DFT results

Q: What does HSE06+D3(BJ) give for HfS6Se2Sn3 in Pm?
A: The computed largest gap near E_F is 0.503 eV and the computed gap between the highest occupied and lowest unoccupied levels is 0.503 eV.

Q: What does PBE0 give for Sn substituting for Al (site 3 of 3) in In3Al3PAs5 in R3 (1 in 6)?
A: The computed largest gap near E_F is 0.829 eV and the maximum local spin moment is 0.151 μ_B.

Q: What does DFT (LDA) give for a neutral O vacancy defect (next to 3 Al and 1 Cu) in Al4CuInO8 in F-43m (supercell of 28 atoms)?
A: The computed largest gap near E_F is 0.822 eV and the computed gap between the highest occupied and lowest unoccupied levels is 0.822 eV.

Q: What does DFT-r2SCAN give for a neutral Te-on-Cd antisite (site 1 of 5) in Cd5Te7Zn2 in R3m (supercell of 42 atoms)?
A: The computed largest gap near E_F is 0.845 eV and the computed gap between the highest occupied and lowest unoccupied levels is 0.845 eV.

Q: What does PBE0 give for Br-site Cl in Br4KPdRb in Pmmm (1 out of 16)?
A: The computed largest gap near E_F is 3.485 eV and the computed gap between the highest occupied and lowest unoccupied levels is 3.485 eV.

Task: estimate the DFT-HSE06 result for O-site N (2-fold site) in LiNbO3 in Pm (1 out of 18).
Answer: computed largest gap near E_F 2.047 eV, computed gap between the highest occupied and lowest unoccupied levels 2.047 eV, total spin moment per cell 1 μ_B and maximum local spin moment 0.551 μ_B
When undoped LiNbO3 (R3c) is measured, the band gap is 4.0 eV (approximate value).

Q: What does DFT-r2SCAN give for a neutral Mg-on-Zn antisite (site 5 of 5) in MgZn7SSe7 in Cm (32-atom cell)?
A: The computed largest gap near E_F is 2.255 eV and the computed gap between the highest occupied and lowest unoccupied levels is 2.255 eV.

Q: What does DD-r2SCANH give for Ag-site Fe in 2H delafossite AgAlO2 (1 out of 8)?
A: The computed largest gap near E_F is 0.814 eV, the total spin moment per cell is 3 μ_B and the maximum local spin moment is 3.199 μ_B.
In the lab, undoped AgAlO2 (Pna21) shows a band gap of 2.83 eV.

Q: What does PBE0 give for Zn-site Fe (site 1 of 3) in CdSe6Zn5 in C222 (1 out of 10)?
A: The computed largest gap near E_F is 2.727 eV, the computed gap between the highest occupied and lowest unoccupied levels is 2.727 eV, the total spin moment per cell is 4 μ_B and the maximum local spin moment is 3.548 μ_B.
When undoped CdSe6Zn5 (alloy, F-43m) is measured, the band gap is 2.43 eV (295 K, free-exciton photoluminescence).

Q: What does DFT-HSE06 give for Ga3AlP2As2 in Amm2?
A: The computed largest gap near E_F is 1.907 eV and the computed gap between the highest occupied and lowest unoccupied levels is 1.907 eV.

Q: What does N12 give for Se-site As (site 1 of 4) in Cd3PbSe4 in Pm (As doping level: 12.5%)?
A: The computed largest gap near E_F is 0.206 eV and the computed gap between the highest occupied and lowest unoccupied levels is 0.000 eV.

Task: estimate the HISS result for a sheet of V2CdBr6.
Answer: computed largest gap near E_F 4.605 eV, computed gap between the highest occupied and lowest unoccupied levels 4.605 eV and maximum local spin moment 2.757 μ_B

Q: What does TASK give for C2Mg in P42/mnm?
A: The computed largest gap near E_F is 3.222 eV and the computed gap between the highest occupied and lowest unoccupied levels is 3.222 eV.

Task: estimate the r2SCAN0 result for stannite Cu2CdGeSe4 in I-42m.
Answer: computed largest gap near E_F 1.754 eV and computed gap between the highest occupied and lowest unoccupied levels 1.754 eV
As measured, it has a band gap of 1.29 eV (stannite, 300 K, indirect).

Q: What does B3PW91 give for Se substituting for O (3-fold site) in MgNi4O8 in R-3m (1 in 16) (remark: not the ground state)?
A: The computed largest gap near E_F is 1.731 eV, the computed gap between the highest occupied and lowest unoccupied levels is 1.731 eV, the total spin moment per cell is 4 μ_B and the maximum local spin moment is 1.697 μ_B.

Task: estimate the evGW0@r2SCAN result for S-site P (next to 1 Cd and 3 Mg) in Cd4Mg3S4Se3 in P1 (1 out of 8).
Answer: computed largest gap near E_F 1.285 eV and computed gap between the highest occupied and lowest unoccupied levels 1.142 eV

Task: estimate the DFT-r2SCAN result for Al-site Ga in Al2Cs2O9P2 in P-1 (1 out of 4).
Answer: computed largest gap near E_F 5.514 eV and computed gap between the highest occupied and lowest unoccupied levels 5.514 eV

Q: What does HSE12 give for Mo substituting for V in NaZr2VF11 in C2/m (1 in 4)?
A: The computed largest gap near E_F is 1.637 eV, the computed gap between the highest occupied and lowest unoccupied levels is 1.637 eV, the total spin moment per cell is 11 μ_B and the maximum local spin moment is 2.472 μ_B.

Q: What does DFT-HSE06 give for S4SiSr2 in Ama2?
A: The computed largest gap near E_F is 4.438 eV and the computed gap between the highest occupied and lowest unoccupied levels is 4.438 eV.
Experiment gives S4SiSr2 (P21/m) an optical gap of 4.35 eV (roughly, the onset of absorption, at an unstated temperature, by diffuse reflectance, on a powder).

Q: What does DFT-HSE06 give for BCl2O3RbZn2 in R32?
A: The computed largest gap near E_F is 5.538 eV and the computed gap between the highest occupied and lowest unoccupied levels is 5.538 eV.
In experiments on it, the optical gap is 6.25 eV (UV absorption edge).

Q: What does r2SCAN+D3(BJ)-ATM give for a neutral Y-on-Sc antisite (site 1 of 3) in ordered YSc1.5In0.5N3 in C2 (supercell of 36 atoms)?
A: The computed largest gap near E_F is 1.112 eV and the computed gap between the highest occupied and lowest unoccupied levels is 1.112 eV.

Task: estimate the DFT-HSE06 result for TeZn.
Answer: computed largest gap near E_F 2.227 eV and computed gap between the highest occupied and lowest unoccupied levels 2.227 eV
When it is measured, the band gap is 2.26 eV (bulk).

Q: What does DFT-HSE06 give for a neutral Ga vacancy in BaGa2O4 in Ama2 (42-atom cell)?
A: The computed largest gap near E_F is 2.038 eV, the computed gap between the highest occupied and lowest unoccupied levels is 1.799 eV, the total spin moment per cell is 1 μ_B and the maximum local spin moment is 0.782 μ_B.

Task: estimate the DFT-r2SCAN result for O-site N (site 1 of 4) in K3O14V5 in P31m (1 out of 28).
Answer: computed largest gap near E_F 1.417 eV and computed gap between the highest occupied and lowest unoccupied levels 0.000 eV

Task: estimate the DFT-HSE06 result for ordered Mg0.5Zn0.5S0.5Se0.5 in Cm.
Answer: computed largest gap near E_F 3.051 eV and computed gap between the highest occupied and lowest unoccupied levels 3.051 eV

Task: estimate the OFR2 result for AgCdCuSiTe4 in I-4.
Answer: computed largest gap near E_F 0.394 eV and computed gap between the highest occupied and lowest unoccupied levels 0.394 eV

Task: estimate the DFT-HSE06 result for a neutral Se vacancy defect (next to 1 Mg, 3 Pb and 2 Sn) in MgPb2Se4Sn in P-1 (supercell of 32 atoms).
Answer: computed largest gap near E_F 0.739 eV and computed gap between the highest occupied and lowest unoccupied levels 0.739 eV

Task: estimate the DFT-HSE06 result for Hf-site Ru in CdI2-type HfSe2 (Ru doping level: 25%).
Answer: computed largest gap near E_F 0.298 eV, total spin moment per cell 2 μ_B and maximum local spin moment 1.271 μ_B
As measured, undoped HfSe2 (P-3m1) has a band gap of 1.31 eV (20 K, transmittance and thermoreflectance).

Task: estimate the r2SCAN+D3(BJ) result for C substituting for O (next to 3 Al) in MgAl2O4 in Cmcm (2.5% C) (remark: doubtful).
Answer: computed largest gap near E_F 2.617 eV

Q: What does MGGAC give for Sc7SnO12 in P1 (close pair)?
A: The computed largest gap near E_F is 2.796 eV and the computed gap between the highest occupied and lowest unoccupied levels is 1.870 eV.

Q: What does B3PW91 give for LiNbO6Sc2 in R3?
A: The computed largest gap near E_F is 5.798 eV and the computed gap between the highest occupied and lowest unoccupied levels is 5.798 eV.

Q: What does PBE0 give for ClPd3Pt3S11 in C2/m (intermediate pair configuration)?
A: The computed largest gap near E_F is 0.915 eV and the computed gap between the highest occupied and lowest unoccupied levels is 0.000 eV.